Simulation summary

Mg₆Sn₂Sb (P-3m1, #164), (11-22) face
functional: DFT (r2SCAN)
surface energy: 0.48 J/m2

GeAsTe₃ (P2₁/m, #11)
functional: r²SCAN+rVV10
density: 6.15 g/cm³
energy above competing phases: 52 meV/atom
cohesive energy: 2.91 eV/atom
states at Fermi level: 0.35 per eV per atom

skutterudite NiAs₃
functional: DFT (r2SCAN)
shear modulus: 57 GPa
Young's modulus: 145 GPa

ZrSnO₄ (Pmmm, #47), temperature: 300, grain: 20
functional: DFT (r2SCAN)
lattice thermal conductivity in its best direction at 300 K by the Boltzmann equation in r2SCAN: 31.03 W/(m K)
mean lattice thermal conductivity with one isotope of each element at 300 K by the Boltzmann equation in r2SCAN: 24.83 W/(m K)
share of the heat-carrying phonons' scattering that is by four-phonon collisions at 300 K by the Boltzmann equation in r2SCAN: 5.9 %
free path beyond which half of the heat is carried at 300 K by the Boltzmann equation in r2SCAN: 47.1 nm
lattice thermal conductivity along a at 300 K by the Boltzmann equation in r2SCAN: 20.62 W/(m K)
lattice thermal conductivity along b at 300 K by the Boltzmann equation in r2SCAN: 20.86 W/(m K)

NiSi₃P₄ (I-42m, #121)
functional: DFT (r2SCAN)
lattice thermal conductivity along a at 300 K by the Boltzmann equation in r2SCAN: 48.62 W/(m K)
lattice thermal conductivity along b at 300 K by the Boltzmann equation in r2SCAN: 48.62 W/(m K)
lattice thermal conductivity along c at 300 K by the Boltzmann equation in r2SCAN: 41.94 W/(m K)
free path beyond which half of the heat is carried at 300 K by the Boltzmann equation in r2SCAN: 228.2 nm
mean lattice thermal conductivity with one isotope of each element at 300 K by the Boltzmann equation in r2SCAN: 48.30 W/(m K)
share of the heat-carrying phonons' scattering that is by four-phonon collisions at 300 K by the Boltzmann equation in r2SCAN: 5.0 %
lab value: thermal conductivity = 10 W/(m K) (polycrystal, 300 K, PPMS thermal transport option)

Cr₂TiO₅ (C2/c, #15)
functional: r²SCAN+U
density: 4.72 g/cm³
energy above competing phases: 55 meV/atom

gadolinium metaborate (Cc, #9)
functional: DFT (r2SCAN)
energy above competing phases: 105 meV/atom

PdBi₂ (I4/mcm, #140)
functional: DFT (r2SCAN)
bulk modulus: 81 GPa

LiAgCu₂O₄ (C2/m, #12)
functional: r²SCAN+U
volume: 10.6 Å³/atom

AlTiCl₆ (P-31m, #162)
functional: r²SCAN+U+rVV10
density: 2.47 g/cm³
energy above competing phases: 59 meV/atom

ZnIn₂Ga₂As₄Te (P1, #1), (10-2) face
functional: r²SCAN+rVV10
surface energy: 0.69 J/m2

MoNO₂F₅ (P1, #1)
functional: r²SCAN+rVV10
volume: 13.4 Å³/atom

Y₃InN₄ (Pm-3m, #221)
functional: DFT (r2SCAN)
density: 6.37 g/cm³
cohesive energy: 5.66 eV/atom
states at Fermi level: 0.005 per eV per atom

monoclinic GaAlO3 (C2/m), (100) surface
functional: DFT (r2SCAN)
ionization energy: 7.11 eV

SrIr₂As₂ (P4/nmm, #129), (102) face
functional: DFT (r2SCAN)
work function: 4.00 eV

KAcTe₂ (Fd-3m, #227)
functional: r²SCAN+rVV10
largest acousto-optic figure of merit for longitudinal sound: 24.32 10⁻¹⁵ s³/kg
largest Brillouin figure n⁷p²/ρv: 498 10⁻⁹ m² s/kg
change of the mean refractive index with pressure: 26.07 10⁻³ per GPa
largest stress-optic coefficient: 16.74 per TPa

Rb₂WO₃(TeO₃) (P2₁3, #198)
functional: hybrid DFT (HSE06)
net magnetic moment: 0.00 μB/atom

SrPb₄Se₅ (I4/m, #87), temperature: 600, bands: hse06, doping: 19
functional: Boltzmann transport with scattering in proportion to the density of states (r²SCAN's bands fitted to HSE06's, with spin-orbit coupling)
Seebeck coefficient with 10¹⁹ electrons per cm³ at 600 K, with scattering in proportion to the density of states: -306 μV/K
Seebeck coefficient with 10¹⁹ holes per cm³ at 600 K, with scattering in proportion to the density of states: 407 μV/K

CsZnScS₃ (Pnma, #62)
functional: hybrid DFT (HSE06)
calculated least direct gap: 3.25 eV

CZTS (Pmn2₁, #31), (010) face
functional: DFT (r2SCAN)
surface energy: 0.25 J/m2

V2IClF4 (Pmma)
functional: r²SCAN+U+rVV10
remark: the magnetic order is undecided
largest atomic moment: 1.59 μB
magnetisation: 0.31 T
size of the spin polarisation at Fermi level: 100 %
lead of parallel spins over the best other order: 0.1 meV per magnetic atom

MgNiB₈O₁₄ (Amm2, #38)
functional: r²SCAN+U
bulk modulus: 229 GPa

Ba₂MgNbO₆ (Fm-3m, #225), (311) face
functional: DFT (r2SCAN)
surface energy: 0.85 J/m2

Ta2O3N (Pn-3m), start: PBEsol
functional: G0W0@PBEsol
quasiparticle weight Z at the Fermi level by G0W0 from PBEsol: 0.59
narrowing of the bands at the Fermi level by G0W0 from PBEsol: 10 %
occupied bandwidth by G0W0 from PBEsol: 0.78 eV